With PBE+U, we obtain for Mg<sub>2</sub>Ag<sub>3</sub>VO<sub>6</sub> [#70] a cell parameter a of 6.608 angstrom, a unit-cell parameter b of 9.341 angstrom and a c lattice constant of 18.15 angstrom.
With DFT (PBEsol), we obtain for AgLiCl2 [R-3m] (-0.5% uniaxial strain along [0001]) a cell parameter a of 3.733 angstrom, a c lattice constant of 18.38 angstrom, a D<sub>calc</sub> of 4.170 g/cm³, an avg. NN distance r<sub>NN</sub> of 2.610 angstrom, a shortest Ag–neighbor distance in the first coordination shell of 2.718 angstrom and a longest Ag bond length in the first coordination shell of 2.718 angstrom.
Calculations on HfSiO<sub>4</sub> [#109] (at 15 GPa) with r2SCAN meta-GGA yield a cell parameter a of 6.238 angstrom, a c lattice constant of 5.903 angstrom, a D<sub>calc</sub> of 7.824 g/cm³, an avg. NN distance r<sub>NN</sub> of 1.779 angstrom, a shortest Si–neighbor distance in the first coordination shell of 1.704 angstrom and a longest Si bond length in the first coordination shell of 1.910 angstrom. Measurements on HfSiO4 (zircon type (hafnon), I41/amd) at ambient pressure find a density of 6.97 g/cm³ (synthetic).
With DFT-LDA, we obtain for ScIn<sub>4</sub>GaN<sub>6</sub> [#156] (+1% biaxial strain in the (0001) plane) a cell parameter a of 3.488 angstrom, a c lattice constant of 16.37 angstrom, a D<sub>calc</sub> of 6.336 g/cm³, an avg. NN distance r<sub>NN</sub> of 2.077 angstrom, a shortest In–neighbor distance in the first coordination shell of 2.128 angstrom and a longest In bond length in the first coordination shell of 2.175 angstrom.
Calculations on a 2D slab of ZrSSe with r2SCAN meta-GGA yield a cell parameter a of 3.750 angstrom, an avg. NN distance r<sub>NN</sub> of 2.612 angstrom, an out-of-plane distance between the outermost atoms of 2.994 angstrom, a shortest Zr–neighbor distance in the first coordination shell of 2.567 angstrom and a longest Zr bond length in the first coordination shell of 2.700 angstrom.
Calculations on Zn3HgSe4 [Pm] (-1% biaxial strain in the (010) plane) with DFT (PBEsol) yield a cell parameter a of 6.620 angstrom, a unit-cell parameter b of 4.094 angstrom, a c lattice constant of 6.988 angstrom, a D<sub>calc</sub> of 6.247 g/cm³, an avg. NN distance r<sub>NN</sub> of 2.455 angstrom and a shortest Se–neighbor distance in the first coordination shell of 2.406 angstrom.
With DFT (PBEsol), we obtain for MnS<sub>2</sub> [#58] (+0.75% uniaxial strain along [100]) a cell parameter a of 4.660 angstrom, a unit-cell parameter b of 5.478 angstrom, a c lattice constant of 3.177 angstrom, a D<sub>calc</sub> of 4.876 g/cm³, an avg. NN distance r<sub>NN</sub> of 2.209 angstrom and a shortest S–neighbor distance in the first coordination shell of 2.209 angstrom. Experimentally, unstrained MnS2 (hauerite, Pa-3) has a density of 3.5 g/cm³ (specific gravity of natural mineral).
Calculations on InGa<sub>3</sub>As<sub>3</sub>Sb [#38] with DFT (PBEsol) yield a cell parameter a of 4.165 angstrom, a unit-cell parameter b of 8.346 angstrom, a c lattice constant of 11.80 angstrom, a D<sub>calc</sub> of 5.432 g/cm³, an avg. NN distance r<sub>NN</sub> of 2.501 angstrom and a shortest Ga–neighbor distance in the first coordination shell of 2.461 angstrom.
Calculations on Ru<sub>3</sub>CoAl<sub>6</sub> [#156] with DFT (PBEsol) yield a cell parameter a of 4.126 angstrom, a c lattice constant of 10.03 angstrom, a D<sub>calc</sub> of 5.885 g/cm³ and an avg. NN distance r<sub>NN</sub> of 2.471 angstrom.
Calculations on NbZrTi<sub>2</sub>Si<sub>8</sub> [#38] with r2SCAN meta-GGA yield a cell parameter a of 7.200 angstrom, a unit-cell parameter b of 3.567 angstrom, a c lattice constant of 13.99 angstrom, a D<sub>calc</sub> of 4.663 g/cm³ and an avg. NN distance r<sub>NN</sub> of 2.515 angstrom.
With PBE+D3(BJ), we obtain for InGaSe<sub>2</sub> [#160] (-1% biaxial strain in the (0001) plane) a cell parameter a of 3.855 angstrom, a c lattice constant of 24.51 angstrom, a D<sub>calc</sub> of 5.411 g/cm³, an avg. NN distance r<sub>NN</sub> of 2.561 angstrom, a shortest In–neighbor distance in the first coordination shell of 2.614 angstrom and a longest In bond length in the first coordination shell of 2.620 angstrom.
Calculations on TaNbW<sub>2</sub> [#10] (-3% uniaxial strain along [010]) with DFT (PBE) yield a cell parameter a of 2.844 angstrom, a unit-cell parameter b of 4.433 angstrom, a c lattice constant of 5.422 angstrom, a D<sub>calc</sub> of 15.81 g/cm³, an avg. NN distance r<sub>NN</sub> of 2.751 angstrom and a shortest Ta–neighbor distance in the first coordination shell of 2.758 angstrom.
With DFT (PBE), we obtain for NaLaZr<sub>2</sub>O<sub>6</sub> [#25] (at 9 GPa) a cell parameter a of 4.038 angstrom, a unit-cell parameter b of 8.207 angstrom, a c lattice constant of 4.075 angstrom, a D<sub>calc</sub> of 5.414 g/cm³, an avg. NN distance r<sub>NN</sub> of 2.123 angstrom and a shortest La–neighbor distance in the first coordination shell of 2.516 angstrom.
Calculations on LiNaClBr [#160] with DFT (PBE) yield a cell parameter a of 3.953 angstrom, a c lattice constant of 19.57 angstrom, a D<sub>calc</sub> of 2.734 g/cm³, an avg. NN distance r<sub>NN</sub> of 2.745 angstrom, a shortest Cl–neighbor distance in the first coordination shell of 2.706 angstrom and a longest Cl bond length in the first coordination shell of 2.817 angstrom.
With DFT (PBEsol), we obtain for GaAl<sub>2</sub>P<sub>3</sub> [#21] a cell parameter a of 5.461 angstrom, a unit-cell parameter b of 16.38 angstrom, a c lattice constant of 5.460 angstrom, a D<sub>calc</sub> of 2.946 g/cm³, an avg. NN distance r<sub>NN</sub> of 2.363 angstrom and a shortest Al–neighbor distance in the first coordination shell of 2.365 angstrom.
Calculations on CuCrS<sub>2</sub> [#160] (+1% biaxial strain in the (0001) plane) with DFT (PBEsol) yield a cell parameter a of 3.497 angstrom, a c lattice constant of 18.00 angstrom, a D<sub>calc</sub> of 4.695 g/cm³, an avg. NN distance r<sub>NN</sub> of 2.264 angstrom, a shortest S–neighbor distance in the first coordination shell of 2.180 angstrom and a longest S bond length in the first coordination shell of 2.471 angstrom. Experimentally, unstrained CuCrS2 (trigonal layered R3m) has a = 3.47, c = 18.632 Å (ceramic, 300 K, powder XRD).
With DFT (PBE), we obtain for Cu<sub>2</sub>NiSe<sub>3</sub> [#187] (at 4.5 GPa) a cell parameter a of 3.930 angstrom, a c lattice constant of 16.94 angstrom, a D<sub>calc</sub> of 6.195 g/cm³, an avg. NN distance r<sub>NN</sub> of 2.326 angstrom, a shortest Se–neighbor distance in the first coordination shell of 2.269 angstrom and a longest Se bond length in the first coordination shell of 2.434 angstrom.
With DFT (PBE), we obtain for Ag<sub>2</sub>ZnSiSe<sub>4</sub> [#5] (I-4 order) a cell parameter a of 8.496 angstrom, a unit-cell parameter b of 11.03 angstrom, a c lattice constant of 6.008 angstrom, a D<sub>calc</sub> of 5.215 g/cm³ and an avg. NN distance r<sub>NN</sub> of 2.430 angstrom.
With DFT (PBE), we obtain for YRe2SiC [Cmcm] (-2% biaxial strain in the (001) plane) a cell parameter a of 3.873 angstrom, a unit-cell parameter b of 10.71 angstrom, a c lattice constant of 7.419 angstrom, a D<sub>calc</sub> of 10.82 g/cm³, an avg. NN distance r<sub>NN</sub> of 2.200 angstrom and a shortest Si–neighbor distance in the first coordination shell of 2.483 angstrom.
With DFT (PBE), we obtain for Ga<sub>5</sub>AlN<sub>3</sub>Sb<sub>3</sub> [#6] (+1% biaxial strain in the (010) plane) a cell parameter a of 7.918 angstrom, a unit-cell parameter b of 3.256 angstrom, a c lattice constant of 10.92 angstrom, a D<sub>calc</sub> of 4.657 g/cm³, an avg. NN distance r<sub>NN</sub> of 2.181 angstrom and a shortest Al–neighbor distance in the first coordination shell of 1.844 angstrom.
Calculations on Mn<sub>3</sub>CoCu<sub>2</sub>Al<sub>6</sub> [#123] (at 20 GPa) with DFT (PBEsol) yield a cell parameter a of 2.747 angstrom, a c lattice constant of 17.84 angstrom, a D<sub>calc</sub> of 6.322 g/cm³, an avg. NN distance r<sub>NN</sub> of 2.435 angstrom, a shortest Al–neighbor distance in the first coordination shell of 2.381 angstrom and a longest Al bond length in the first coordination shell of 2.752 angstrom.
Calculations on SnGeSi [P-3m1] (-1.5% uniaxial strain along [11-20]) with DFT (PBEsol) yield a cell parameter a of 4.151 angstrom, a c lattice constant of 10.25 angstrom, a D<sub>calc</sub> of 4.813 g/cm³, an avg. NN distance r<sub>NN</sub> of 2.462 angstrom, a shortest Sn–neighbor distance in the first coordination shell of 2.578 angstrom and a longest Sn bond length in the first coordination shell of 2.804 angstrom.
Calculations on Ta2NbN3 [P-62c] with DFT (PBEsol) yield a cell parameter a of 5.184 angstrom, a c lattice constant of 5.792 angstrom, a D<sub>calc</sub> of 12.24 g/cm³ and an avg. NN distance r<sub>NN</sub> of 2.073 angstrom.
With DFT (PBEsol), we obtain for Mg<sub>5</sub>ZnO<sub>6</sub> [#164] a cell parameter a of 2.986 angstrom, a c lattice constant of 14.60 angstrom, a D<sub>calc</sub> of 4.165 g/cm³ and an avg. NN distance r<sub>NN</sub> of 2.105 angstrom.